Simulation summary

Calculations on Sr2FeO3H in Immm with HSE06 hybrid DFT (remark: doubtful) yield a calculated VBM–CBM gap of 0.82 eV. Calculations on Hf5Mn4Cu in P4/mmm with HSE06 hybrid DFT yield a calculated VBM–CBM gap of 0.00 eV. Calculations on V7Rh intermetallic in I4/mmm (under biaxial strain of -3% in the (001) plane) with r2SCAN meta-GGA yield a calculated VBM–CBM gap of 0.00 eV. With DFT (PBEsol), we obtain for tetragonal SrTiO3 in I4/mcm a calculated VBM–CBM gap of 1.92 eV. As measured, SrTiO3 (I4/mcm) has a band gap of 3.26 eV (perovskite, single crystal, 3 K, optical absorption).